Calculated properties

According to WC, SnSi4C5 (P3m1) has a calculated band gap of 0.55 eV.
According to HSE06@PBE, orthorhombic Cs2Ge2Br3I3 (Pmmm, #47) (under 0.5 GPa pressure) has a calculated band gap of 1.02 eV.
At the PBE+D3(BJ) level, cubic Li2O (Pn-3m, #224) (under 2 GPa pressure) shows a calculated band gap of 2.95 eV. Measurements on Li2O (Fm-3m) at ambient pressure find an optical gap of 6.6 eV (optical absorption).
At the PBE level, orthorhombic SnSi2O6 (C222, #21) shows a calculated band gap of 3.20 eV.
According to SCAN, monoclinic Hf2ZrTi3H6 (Pm, #6) has a calculated band gap of 0.00 eV.
At the HSE06 level, trigonal Ge2Sc2S5 (P-3m1, #164) (at the lattice parameters of Ge2Ga2S5) shows a calculated band gap of 1.12 eV.
At the PBEsol level, rhombohedral Ga3AlAsSb3 (R3m, #160) (remark: doubtful: the gap is so narrow that the bands may be crossed or inverted) shows a calculated band gap of 0.10 eV.
According to HSE06@PBE, trigonal MgZn2Te3 (P3m1, #156) has a calculated band gap of 2.19 eV.
According to r2SCAN, monoclinic In4P3As (Pm, #6) has a calculated band gap of 0.80 eV.
At the vdW-DF-cx level, In5AlN6 (P31m) shows a calculated band gap of 0.24 eV.
According to vdW-DF-C09, Zn5S4Se (R3m) has a calculated band gap of 1.68 eV.
According to HSE06, La2ScAlO6 (I4/m) (+2% biaxial strain in the (001) plane) has a calculated band gap of 5.09 eV.
According to r2SCAN, monoclinic Ba2LaAsO6 (C2/m, #12) (at the lattice parameters of Ba2LaSbO6) has a calculated band gap of 3.54 eV.
According to revTPSS, rhombohedral Ba2PCl (R-3m, #166) ((10-10)-plane biaxial strain: +3%) has a calculated band gap of 1.14 eV.
According to LAK, orthorhombic CoCu2Al3 (Fmm2, #42) has a calculated band gap of 0.00 eV.
According to HSE06@PBE, PbSe (Cmcm) (at 2 GPa) (remark: doubtful: the k-points may have missed a band edge, or a crossing of bands) has a calculated band gap of 1.06 eV. Experiment gives PbSe (NaCl type, Fm-3m) at ambient pressure a band gap of 0.26 eV (at L).
At the PBEsol level, trigonal NaAgCl2 (P-3m1, #164) ((0001)-plane biaxial strain: -0.75%) shows a calculated band gap of 1.49 eV.
At the GW (G0W0@PBE) level, trigonal HfSnS4 (P3m1, #156) shows a calculated band gap of 2.02 eV.
At the HSEsol level, a free-standing 2D crystal of HfTi2Se6 (in-plane uniaxial ε = +2.4%, ⊥ shortest lattice translation) (remark: doubtful: the step to a band edge, which was taken from another method's bands, may not hold here) shows a calculated band gap of 0.22 eV.
According to PBEsol, SnSiC2 (P63mc) (-2.4% biaxial strain in the (0001) plane, other dimensions held) has a calculated band gap of 0.85 eV.
According to PBE+rVV10L, trigonal TiMo3Se4Te4 (P3m1, #156) has a calculated band gap of 0.00 eV.
According to HSE03, monoclinic CdZnV2O7 (C2, #5) ((001)-plane biaxial strain: +2.25%) has a calculated band gap of 3.55 eV.
At the r2SCAN level, wurtzite GaP (strained +1.2% in shear between [11-20] and [0001]) shows a calculated band gap of 1.68 eV. In experiments on GaP (P63mc), the band gap is 2.19 eV (nanostructure, film, 10 K, photoluminescence excitation).
According to rev-vdW-DF2, rhombohedral Sn2PbSi (R3m, #160) has a calculated band gap of 0.00 eV.
At the PW91 level, pyrochlore Y2Ge2O7 (Fd-3m) (-1.2% uniaxial strain along [111]) shows a calculated band gap of 3.26 eV.
At the PBE level, Cd2Zn3S3Se2 (R3m) shows a calculated band gap of 0.68 eV.
At the HSE06@PBE level, rhombohedral MgHgS2 (R3m, #160) shows a calculated band gap of 1.71 eV.
According to WC, 1T-HfS2 has a calculated band gap of 0.76 eV. In experiments on it, the band gap is 1.96 eV (1T octahedral layered).
At the PBE+D4 level, Hg2PCl (P3m1) (on the lattice of Cd2PCl) shows a calculated band gap of 0.00 eV.
At the HSE06@PBE level, monoclinic Ge2OF5 (C2/m, #12) shows a calculated band gap of 4.76 eV.
According to LAK, monoclinic SnPtS2Se2 (Pm, #6) (under 4 GPa pressure) has a calculated band gap of 0.30 eV.
According to HSE06@PBE, orthorhombic SiP2 (Pbam) (+3% shear strain between [010] and [001]) has a calculated band gap of 1.84 eV. Experiment gives unstrained SiP2 (Pbam) an optical gap of 1.89 eV (300 K, optical absorption).